First-principles data

formula  symmetry  case  method  remark  result  experiment
Pd9NiAg2  P4/mmm  -1% biaxial strain in the (001) plane  DFT-PBEsol  doubtful: the k-mesh, or the interpolation on it, may be too coarse  highest spin magnetic moment among all atomic sites 0.797 Bohr magnetons  -
SnGe5C2  Pmm2  -  DFT-HSE06  -  D(E) averaged from about 0.2 eV below to about 0.2 eV above E_F 0.019 states/eV per atom  -
TaRuGe  P-6m2  -  DFT-HSE06  -  D(E) averaged from about 0.2 eV below to about 0.2 eV above E_F 0.362 states/eV per atom; mean Fermi speed 7.776 10⁵ m/s; G_H 99.36 GPa; Hill Young's modulus E_H 262.7 GPa; single-crystal elastic constant C11 438.4 GPa; single-crystal elastic constant C12 246.5 GPa  -
IrCuAl2  Cmme  at 6 GPa  DFT-PBEsol  -  computed E_g 0.00 eV  -
VAg8  I4/mmm  spins ferromagnetic  DFT-PBEsol  -  formation energy 0.16 eV/atom  -
C5FeO5  C2/c  at 0.5 GPa  r2SCAN+D3(BJ)  doubtful  m_h* (harmonic average over directions) 6.019 mₑ  -
Pt3Ag5  P4/mmm  -  DFT (LDA)  doubtful  D(E) averaged from about 0.2 eV below to about 0.2 eV above E_F 0.690 states/eV per atom  -
L12 NbRu3  Pm-3m  +1.2% uniaxial strain along [110]  PET-OMat-S (machine-learned potential)  -  V/N 14.9 Å³ per atom  -
Pb2HgS2Cl2  C2/m  -  optB88-vdW  -  computed direct gap E_g,dir 2.452 eV  -
LaF3  P63/mmc  -  DFT-HSE06  -  computed E_g 9.50 eV  LaF3 (P-3c1): band gap 11.2 eV (at an unstated temperature)
AuIn2  Pnma  +1.6% biaxial strain in the (100) plane, other dimensions held  DFT-r2SCAN  -  average distance from each atom to its closest neighbor 2.865 Å; shortest bond length from In to its first coordination sphere 2.791 Å; longest In–neighbour distance in the first coordination sphere 3.606 Å  -
Ta5C3As2  R-3m  -  PET-OMat-S (machine-learned potential)  -  lowest optical phonon frequency at Γ (imaginary shown as negative) 66.59 1/cm  -
PbGeTeO6  P-6c2  on the lattice of BaGeTeO6  DFT-r2SCAN  -  average electron effective mass 0.38 mₑ  -
SnSTe  F-43m  on the lattice of ReSTe  DFT-PBEsol  -  ν_VRH 0.426; polycrystalline longitudinal sound velocity 4.444 km/s; v_t (polycrystal) 1.595 km/s; Debye temperature from elastic constants 195.5 K  -
La4Li4SiGe3  C2  on the lattice of La4Zn4SiGe3  DFT-HSE06  -  D(E) averaged from about 0.4 eV below to about 0.4 eV above E_F 0.680 states/eV per atom  -
Al3SbAs2  P-3m1  -  DFT-r2SCAN  -  V/N 19.9 Å³ per atom  -
RbAlP  C2/m  +1.6% uniaxial strain along [010], other dimensions held  TASK  -  average electron effective mass 0.57 mₑ  -
Au2AlGaSe4  I-4  -  rSCAN  doubtful: the gap is so narrow that the bands may be crossed or inverted  computed E_g 0.13 eV  -
YNi2In  P63/mmc  -  DFT (LDA)  doubtful: it includes the strain energy of another functional's geometry  formation energy -0.43 eV/atom  -
FePSe  P21/c  +0.75% uniaxial strain along [001]  DFT-HSE06  -  average electron effective mass 2.49 mₑ  -
Cd3Hg3S2Se4  P3m1  -  DFT (LDA)  doubtful: it includes the strain energy of another functional's geometry  formation energy -0.39 eV/atom  -
Mg2CdZnO4  P3m1  +1.2% biaxial strain in the (0001) plane  DFT-HSE06  -  average electron effective mass 0.34 mₑ  -
ZrBi  P213  -  HSE12  -  ν_VRH 0.259; polycrystalline longitudinal sound velocity 4.215 km/s; v_t (polycrystal) 2.405 km/s; Debye temperature from elastic constants 275.8 K  -
C7H10O5  P21  at 1.5 GPa  HSE06+D3(BJ)  -  lowest optical phonon frequency at Γ (imaginary shown as negative) 56.21 1/cm  -